compound  symmetry  case  method  remark  result  measured
monoclinic Zr3Hf3N4O6  Cm  +1% [010] uniaxial strain  RPBE  -  theoretical VBM–CBM gap 2.91 eV  -
tetragonal Bi2Ca4O  I4/mmm  -  PET-OMAD-S (machine-learned potential)  without LO-TO splitting  top zone-centre optical mode 318 cm⁻¹  -
monoclinic MnSc3BC3  Cm  -  DFT-LDA  -  net spin moment 0.20 Bohr magnetons per atom  -
ZrN  P63/mmc  -  GGA-PBE  doubtful  mean NN distance 2.293 Å; lattice parameter c 5.481 Å; mean bond length between the Zr site and its 6 nearest neighbours 2.293 Å  -
monoclinic Co2FeMn  P2/m  +3% [100] uniaxial strain  GGA-PBE  -  net spin moment 2.19 Bohr magnetons per atom  -
orthorhombic MoW  Cmme  under an applied pressure of 12 GPa  r²SCAN  -  DOS within ~0.2 eV of E_F 0.492 states/eV per atom; Fermi-surface average of v_F 7.937 10⁵ m/s  -
monoclinic Al3GaZn2O8  Cm  -  SevenNet-l3i5 (machine-learned potential)  without LO-TO splitting  top zone-centre optical mode 724 cm⁻¹  -
monoclinic VBiSe4  Cm  under an applied pressure of 1 GPa  PBE+D3(BJ)  -  DOS within ~0.2 eV of E_F 0.538 states/eV per atom; spin polarization near the Fermi level 8.63 %; largest local spin magnetic moment μ_spin 0.314 Bohr magnetons  -
trigonal GeSiO4  P321  -  MACE-MPA-0 (machine-learned potential)  -  ΔH_f -2.37 eV atom⁻¹  -
rhombohedral Ga2Ca  R-3m  -  WC  -  theoretical VBM–CBM gap 0.00 eV  -
Cu2PbO2  C2/c  -2.25% biaxial strain in the (010) plane, other dimensions held  r²SCAN  -  energy relative to the unstrained structure 8.777 meV atom⁻¹; average in-plane stress (σ_xx + σ_yy)/2 (tensile > 0) -4.000 GPa  -
tetragonal CdSrO2  P4/mmm  -  GGA-PBEsol  -  crystal density 6.483 g/cm³; mean NN distance 2.445 Å; lattice parameter along the a axis 3.486 Å; lattice parameter c 4.890 Å; mean bond length between the Sr site and its 6 nearest neighbours 2.458 Å  -
plumbous oxide  -  ultrathin sheet  rSCAN  -  valence band maximum below the vacuum level 4.98 eV  -
SnGe2SiO8  C2/m  -3% biaxial strain in the (001) plane  GGA-PBEsol  -  theoretical VBM–CBM gap 2.82 eV  -
tetragonal Nb5ZrCN5  P4mm  -  GGA-PBEsol  -  lattice parameter along the a axis 3.126 Å; lattice parameter c 13.29 Å; crystal density 8.159 g/cm³; mean NN distance 2.171 Å  -
wurtzite SiGe  P63mc  -1.5% uniaxial strain along [1-100]  GGA-PBEsol  without LO-TO splitting  top zone-centre optical mode 410 cm⁻¹  Si0.5Ge0.5 (diamond-type random alloy, Fd-3m): highest zone-centre phonon 490 cm⁻¹ (film, 300 K, Raman scattering)
trigonal GaBaGeH  P3m1  +1.5% biaxial strain parallel to (11-20)  GGA-PBE  -  lowest optical-branch frequency at the BZ center (negative for an imaginary mode) 89.86 cm⁻¹  -
Ti3Ta2NbC6  P3m1  -  PET-MAD-S 1.6 (machine-learned potential)  -  average volume per atom 10.7 Å^3/atom  -
Al4C2Ge  R3m  -  rev-vdW-DF2  -  average volume per atom 14.6 Å^3/atom  -
CuPt-ordered Ga2AsSb  R3m  at 4.5 GPa  GGA-PBEsol  -  average volume per atom 24.0 Å^3/atom  -
orthorhombic TaZrSi4  F222  -  GGA-PBEsol  -  DOS within ~0.2 eV of E_F 0.218 states/eV per atom  -
orthorhombic Co3Ru3Ta2  Pmmm  -  GGA-PBE  -  lattice parameter along the a axis 3.764 Å; lattice parameter b 3.795 Å; lattice parameter c 7.545 Å; crystal density 12.97 g/cm³; mean NN distance 2.640 Å  -
orthorhombic Nb2TaC3  Immm  -  PET-OMat-S (machine-learned potential)  -  average volume per atom 11.4 Å^3/atom  -
CoCu4O5  P3m1  -  DFT-LDA  -  DOS within ~0.4 eV of E_F 1.033 states/eV per atom; spin polarization near the Fermi level -5.95 %; largest local spin magnetic moment μ_spin 2.140 Bohr magnetons  -
trigonal ReVS3Te  P3m1  -  PBE+D3(BJ)  -  average volume per atom 18.8 Å^3/atom  -
NiSi3P4  I-42m  at 2 GPa  MACE-MPA-0 (machine-learned potential)  -  lowest optical-branch frequency at the BZ center (negative for an imaginary mode) 106.2 cm⁻¹  -
cubic NbTaLi2O6  Fm-3m  under an applied pressure of 2.5 GPa  GGA-PBEsol  doubtful  directional harmonic mean hole mass ⟨1/m_h*⟩⁻¹ 1.610 m_e  -
GeScInS4  R3m  -  GGA-PBE  doubtful: the gap is so narrow that the bands may be inverted  directional harmonic mean hole mass ⟨1/m_h*⟩⁻¹ 0.720 m_e  -
InAsSTe2  -  ultrathin sheet  GGA-PBEsol  -  DOS within ~0.2 eV of E_F 0.155 states/eV per atom  -
trigonal VTiHfN3  P3m1  +1.6% biaxial strain parallel to (11-20)  GGA-PBE  doubtful  strain component in the direction normal to (11-20) -1.073 %  -
orthorhombic diniobium pentoxide  Pmmn  +2.25% biaxial strain parallel to (010)  DFT-LDA  -  m_e* 0.66 m_e  unstrained Nb2O5 (phase not stated): electron mass 3 m_e (density-of-states)
wurtzite zinc monoxide  P6_3mc  +1% [11-20] uniaxial strain  PBE0@PBE  -  theoretical VBM–CBM gap 3.27 eV  unstrained ZnO (adamantine, P63mc): band gap 3.3 eV (300 K)